## K4FeSb3S8 in #2
r2SCAN+rVV10 results
formation energy: -0.87 eV/atom

## LiMgSiS in #166
r2SCAN results
formation energy: -0.86 eV/atom

## Ba5Ge2N6 in #15
r2SCAN+rVV10 results
formation energy: -0.79 eV/atom

## Tc3N in #182
r2SCAN results
formation energy: 0.01 eV/atom

## ordered Sr0.5Ca0.5BeO2 in #4
r2SCAN+rVV10 results
formation energy: -3.04 eV/atom

## ZnI2 in #1
r2SCAN+rVV10 results
formation energy: -0.63 eV/atom
experimental value: ZnI2 (tetragonal, I41/acd): formation enthalpy -208.2 kJ/mol (298 K)

## Sc2Ge3Te in #63
r2SCAN+rVV10 results
formation energy: -0.75 eV/atom

## KPt4CdSi2 in #121
r2SCAN results
formation energy: -0.40 eV/atom

## Co2ZrGe in Pnma
r2SCAN results
formation energy: -0.35 eV/atom

## Zr3Ir3SiP2 in #189
r2SCAN results
formation energy: -1.23 eV/atom

## GeS2 in #165
vdW-DF-cx results
formation energy: -0.27 eV/atom
experimental value: GeS2 (P21/c): formation enthalpy -125 kJ/mol (at 298 K, by fluorine bomb calorimetry)

## Y2WN2 in #129
r2SCAN results
formation energy: -1.46 eV/atom

## CdBON in #167
r2SCAN results
formation energy: -1.16 eV/atom

## HfTiC2 in R-3m
PBEsol results
formation energy: -0.91 eV/atom

## TiB3O6 in #12
r2SCAN results
formation energy: -2.68 eV/atom

## ZrNb4Si2Sb in #140
r2SCAN results
formation energy: -0.64 eV/atom

## Pt3Si in I-4
r2SCAN results
formation energy: -0.47 eV/atom
experimental value: Pt3Si (phase not stated): formation enthalpy -210.9 kJ/mol

## Ru2Ir2Si3P in #14
r2SCAN results
formation energy: -0.66 eV/atom

## K2NaSc9In6Se18 in #63
r2SCAN+rVV10 results
formation energy: -1.53 eV/atom

## La2Hf3N6 in #12
r2SCAN results
formation energy: -1.73 eV/atom

## TaNbB2 in Amm2
PBEsol results
formation energy: -0.86 eV/atom

## Ba7ZnNb16O48 in #6
r2SCANh results
formation energy: -3.05 eV/atom

## B5O6Br3 in R-3c
HSE06 results
formation energy: -1.90 eV/atom

## hcp Cu in #194, treated as non-magnetic
r2SCAN results
formation energy: 0.01 eV/atom

## Ca2SnS4 in #62
r2SCAN+rVV10 results
formation energy: -1.62 eV/atom

## BiNiF6 in #2
r2SCAN results
formation energy: -2.23 eV/atom

## Ca6MnO8 in #225
HSE06 results
formation energy: -2.77 eV/atom

## Cd12As7Te2 in #12
r2SCAN results
formation energy: -0.21 eV/atom

## Cu16MgGa6ZrB8S32 in #81
r2SCANh results
formation energy: -0.65 eV/atom

## Y2O2Te in #139
r2SCAN+D4 results
formation energy: -3.30 eV/atom

## CaHgC4 in #191
r2SCAN+rVV10 results
formation energy: -0.18 eV/atom

## Ga3RhO6 in Cm
r2SCAN results
formation energy: -1.78 eV/atom